When unstrained AgAlTe2 (I-42d) is measured, the band gap is 2.27 eV (300 K, room-temperature measurement quoted from Tell et al.). HSE06 hybrid DFT gives chalcopyrite silver aluminum telluride (uniaxial [110] strain of +0.8%) a calculated minimum direct band gap of 2.041 eV. HSE06+D3(BJ) gives SbGaTe₃ (space group P2₁/m) a calculated energy gap of 0.73 eV. DFT (PBEsol) predicts that KRb₂TeH (space group P4/mmm) has an average volume per atom of 32.5 Å3/atom. HSE06 hybrid DFT predicts that lanthanum nickel borocarbide (space group I4/mmm) has a wavenumber of the lowest-lying optical phonon at the Brillouin zone centre (negative if imaginary) of 144.5 cm⁻¹. HSE06 hybrid DFT gives Al₂IrRu₂Ti (space group Cmmm) a ΔE_f of -1.09 eV per atom. r²SCAN+D3(BJ) gives SnZrTiS₂Se₄ (space group Cm) (remark: doubtful: the cell and its end members may not have kept one structure) a mixing energy relative to TiSn₂S₂Se₄ and TiZr₂S₂Se₄ in the C2/m structure of 11.38 meV/atom. GFN1-xTB (tight binding) gives In₄PAs₂Sb (space group P-4m2) a wavenumber of the lowest-lying optical phonon at the Brillouin zone centre (negative if imaginary) of -25.85 cm⁻¹. HISS gives CaCdTe₂ (space group P4/mmm) an average volume per atom of 30.3 Å3/atom. HLE17 gives Al₄NP₃ (space group Amm2) an average electron effective mass of 0.23 m0. Measurements on AuBa (Pnma) find a volume of 32.83 Å³/atom (diffraction). HSE06 hybrid DFT predicts that AuBa (space group R-3m) has an average volume per atom of 41.9 Å3/atom. r²SCAN+SOC predicts that ordered Cu₄Sn₀.₅Si₀.₅ (space group P4/m) (remark: doubtful) has a N(E) within ~0.4 eV of E_F of 0.244 states/eV per atom. MS1 gives SrCa2LaNi (space group P4/mmm) (-0.75% biaxial strain in the (100) plane) a calculated energy gap of 0.00 eV. MACE-MPA-0 (machine-learned potential) predicts that Co₃Ni₂Ag (space group P4/mmm) has an arithmetic mean of the Voigt and Reuss shear moduli of 83.31 GPa, a VRH-averaged elastic modulus E of 216.3 GPa, a C11 of 325.8 GPa, a C12 of 72.03 GPa, a C13 of 138.3 GPa and a C33 of 261.9 GPa. DFT (PBEsol) gives Al₂Rh₃Fe (space group P4/mmm) (uniaxially strained by +3% along [100], zero transverse strain) a wavenumber of the lowest-lying optical phonon at the Brillouin zone centre (negative if imaginary) of 110.7 cm⁻¹. rev-vdW-DF2 gives ZnAu₂Ge (space group Fm-3m) an average volume per atom of 17.4 Å3/atom. DFT-LDA predicts that GaAlIr₄Sr₄Si₂ (space group I4mm) has an average volume per atom of 22.0 Å3/atom.